Within DFT-r2SCAN, a (110)-oriented W3V surface (No. 225) (W3V-terminated, with W3V beneath) is found to have a surface energy of 3.44 J/m2. a (011)-oriented RuBaO4 surface (No. 14) (O-terminated, with O and BaRu beneath, from the bulk band edges) was studied in DFT-HSE06, where its ionization energy equals 6.30 eV. A neutral Al vacancy in CaAl12O19 (P63/mmc) (site 12k at 0.17 0.34 0.11, Al-rich) was studied in DFT-r2SCAN, where its defect formation energy equals 11.29 eV. a (001)-oriented IrPrP surface (No. 109) (terminated by a half layer of Pr, with Ir beneath) was studied in DFT-r2SCAN, where its work function equals 2.30 eV. A hydrogen monovacancy (VH) in KF·2H2O (No. 26) (2b site (0.5, 0.27, 0.71)) was studied in DFT-HSE06, where its transition level above valence band (0/-1) equals 3.56 eV and its transition level below conduction band (0/-1) equals 3.72 eV. A substitutional lanthanum impurity at the strontium site (LaSr) in Sr2CN2Cl2 (No. 12) was studied in r²SCAN with HSE06 band edges, where its transition level above valence band (+1/-1) equals 4.42 eV and its transition level below conduction band (+1/-1) equals 1.05 eV. Within DFT-HSE06, a (100)-oriented orthorhombic Sb2Se3 surface (Se-terminated, with Sb beneath, from the bulk band edges) is found to have an ionization energy of 5.19 eV. Measurements on it find an ionisation energy of 5.13 eV (orthorhombic, Pbnm setting, (100) face, XPS valence band edge and secondary electron cut-off). BaCoGa (P4/nmm) was studied in r²SCAN+rVV10, where its computed layer band gap equals 0.00 eV. Within DFT-r2SCAN, the (001) surface of tetragonal Mo2B (I4/mcm) (ending in B over 2 Mo) is found to have a work function of 5.06 eV. The gold–tellurium complex (AuSi–TeSi) in Si-I was studied in DFT-HSE06 (remark: shallow levels aren't counted), where its highest stable charge equals 1 e and its lowest stable charge equals -1 e. Within r²SCAN with HSE06 band edges, a substitutional fluorine impurity at the oxygen site (F_O) in V4Bi6CaO20 (No. 2) (on the 2i (0.25, 0.19, 0.76) site) is found to have a unpaired electrons (charge +1) of 0.00 and a unpaired electrons (charge 0) of 1. Within r²SCAN+rVV10, Al2Si4O11 (No. 2) is found to have a layer spacing in the crystal of 9.20 Å and a shortest contact between layers of 2.93 Å. Within r²SCAN+U, a (001)-oriented IrCoCa2O6 surface (No. 14) (terminated by a half layer of Ca2O2, with 2 O, CoIr, 2 O, Ca2O2 and 2 O beneath) is found to have a moment within spheres of topmost atoms (Co) of 2.49 μB and a moment within spheres of topmost atoms (Ir) of 1.05 μB. Se vacancy in Cd4SeS3 (R3m) was studied in DFT-HSE06 (remark: further charges may be stable), where its transition level above valence band (+2/0) equals 0.91 eV and its transition level below conduction band (+2/0) equals 0.80 eV. A substitutional phosphorus impurity at the sulfur site (PS) in oldhamite (CaS) was studied in r²SCAN with HSE06 band edges, where its unpaired electrons (charge +3) equals 0.00, its unpaired electrons (charge +1) equals 2, its unpaired electrons (charge 0) equals 1 and its unpaired electrons (charge -1) equals 0.00. A neutral sulfur monovacancy (VS) in NbS4 (No. 15) (8f (0.23, 0.31, 0.76), under sulfur-rich growth conditions) was studied in r²SCAN+rVV10, where its defect formation energy equals 0.94 eV.